{"formula": "hcp Ag", "xc": "LDA", "volume [Å³ per atom]": 16, "lab value": "volume = 17.81 Å³/atom (diffraction)"}
{"formula": "W-Co compound WCo₅", "sg": "P2/m, no. 10", "case": "on the lattice of WMo5", "xc": "PBEsol", "mean distance to the nearest neighbour [Å]": 2.643, "mean distance from the Co site to its 8 nearest neighbours [Å]": 2.728}
{"formula": "Ir-Pt compound Ir₃Pt", "sg": "Pm3̄m, no. 221", "xc": "r2SCAN", "volume [Å³ per atom]": 14}
{"formula": "Au-Cu compound AuCu₂", "sg": "I4/mmm, no. 139", "xc": "PBE", "density of states within about 0.2 eV of the Fermi level [states/eV per atom]": 0.299, "mean Fermi velocity [10⁵ m/s]": 10.39}
{"formula": "Pt-Ir-Cu compound PtIrCu₂", "sg": "R3m, no. 160", "xc": "PBE", "density of states within about 0.2 eV of the Fermi level [states/eV per atom]": 0.928, "mean Fermi velocity [10⁵ m/s]": 3.503}
{"formula": "Si₄Ge₃Sn", "sg": "Pm, no. 6", "case": "-1% biaxial strain in the (001) plane", "xc": "GFN1-xTB (tight binding)", "computed band gap [eV]": 0.0}
{"formula": "In₅Ga₃Te₈ (indium gallium telluride)", "sg": "C2, no. 5", "case": "+2.25% shear strain between [100] and [010]", "xc": "PBEsol", "energy relative to the unstrained cell [meV/atom]": 0.835, "shear stress [GPa]": 0.404}
{"formula": "CdSnO₃ (cadmium tin oxide)", "sg": "R32, no. 155", "case": "+1.5% biaxial strain in the (0001) plane", "xc": "r2SCAN", "remark": "without LO-TO splitting", "highest zone-center phonon frequency [cm⁻¹]": 625}
{"formula": "MgAg3", "sg": "I4/mmm", "xc": "PET-MAD-S 1.6 (machine-learned potential)", "volume [Å³ per atom]": 18, "lab value": "MgAg3 (Pm-3m): volume = 17.34 Å³/atom (diffraction)"}
{"formula": "MoWS₃O", "sg": "Imm2, no. 44", "xc": "PBEsol", "volume [Å³ per atom]": 16}
{"formula": "KSn2Cl5", "sg": "I4/mcm", "case": "at 4 GPa", "xc": "PBEsol", "hole mass (harmonic mean over directions) [m_e]": 0.970}
{"formula": "Ni-Pd compound NiPd", "sg": "Pm3̄m, no. 221", "xc": "MACE-MPA-0 (machine-learned potential)", "remark": "without LO-TO splitting", "highest zone-center phonon frequency [cm⁻¹]": 197}
{"formula": "argutite (GeO₂)", "case": "+1.5% biaxial strain in the (001) plane, other dimensions held", "xc": "PET-OMat-S (machine-learned potential)", "energy relative to the unstrained cell [meV/atom]": 4.927, "mean in-plane stress, positive in tension [GPa]": 5.080}
{"formula": "MoAs (molybdenum arsenide)", "sg": "I4₁md, no. 109", "xc": "rev-vdW-DF2", "volume [Å³ per atom]": 17}
{"formula": "ZnHgSiSe₂S₂", "sg": "P4̄, no. 81", "case": "-1.5% biaxial strain in the (110) plane", "xc": "PBE0", "computed band gap [eV]": 2.8}
{"formula": "Sr2GaTaO6", "sg": "I4/m", "case": "-3% uniaxial strain along [001], other dimensions held", "xc": "PBEsol", "energy relative to the unstrained cell [meV/atom]": 11.79, "uniaxial stress, positive in tension [GPa]": -10.49}
{"formula": "ZnMnF4", "sg": "P4/mmm", "xc": "PBE", "highest zone-centre vibration of the computed cell [cm⁻¹]": 423.6, "largest spin moment on one atom [μB]": 4.329}
{"formula": "Ge₂Al₂Te₅", "sg": "P3̄m1, no. 164", "case": "-2.4% biaxial strain in the (0001) plane", "xc": "LDA", "volume [Å³ per atom]": 25}
{"formula": "HfTi3O8", "sg": "C222", "xc": "optB88-vdW", "computed smallest direct gap [eV]": 2.258}
{"formula": "ScGaAs2", "sg": "R-3m", "xc": "PET-MAD-S 1.6 (machine-learned potential)", "formation energy [eV per atom]": -0.7}
{"formula": "AlInAsN", "sg": "Pmm2, no. 25", "xc": "PBE", "mean Fermi velocity [10⁵ m/s]": 7.385}
{"formula": "B3 BeS", "xc": "HSE06@PBE", "computed smallest direct gap [eV]": 6.814}
{"formula": "C15 LaMg₂", "sg": "Fd3̄m, no. 227", "xc": "AM05", "density of states within about 0.2 eV of the Fermi level [states/eV per atom]": 0.940}
{"formula": "W₄S₅Se₃", "sg": "Cm, no. 8", "case": "Cm order with 45% unlike pairs", "xc": "PET-MAD-S 1.6+D3(BJ) (machine-learned potential)", "energy relative to the Cm order with 35% unlike pairs [meV/atom]": -5.284}
{"formula": "In2GaAlN4", "sg": "P3m1", "case": "P3m1 order with 20% unlike pairs", "xc": "GFN1-xTB (tight binding)", "energy relative to the P3m1 order with 40% unlike pairs [meV/atom]": 26.90}
{"formula": "PdNiGe (palladium nickel germanide)", "sg": "P3m1, no. 156", "xc": "AM05", "remark": "doubtful: it includes the strain energy of another functional's geometry", "formation energy [eV per atom]": -0.3}
{"formula": "TaNbSe5", "sg": "Pm", "xc": "SevenNet-0 (machine-learned potential)", "volume [Å³ per atom]": 30}
{"formula": "HgZn3S4", "sg": "P-4m2", "case": "-1.2% biaxial strain in the (001) plane", "xc": "Stillinger-Weber (force field)", "energy relative to the unstrained cell [meV/atom]": 1.520, "mean in-plane stress, positive in tension [GPa]": -0.925}
{"formula": "CdZnP₄ (cadmium zinc phosphide)", "sg": "F222, no. 22", "xc": "PBE", "lowest optical phonon at the zone centre (negative if imaginary) [cm⁻¹]": 60.16}
{"formula": "TiCo₂PtSi₄ (titanium cobalt platinum silicide)", "sg": "Pm, no. 6", "xc": "PBE", "volume [Å³ per atom]": 14}
{"formula": "Sn7C", "sg": "P-43m", "case": "-3% biaxial strain in the (001) plane", "xc": "GFN1-xTB (tight binding)", "energy relative to the unstrained cell [meV/atom]": -2.339, "mean in-plane stress, positive in tension [GPa]": 0.347}
{"formula": "Sn4S4Se3Te", "sg": "P3m1", "case": "+1% uniaxial strain along [11-20]", "xc": "PBE+D3(BJ)", "computed band gap [eV]": 0.0}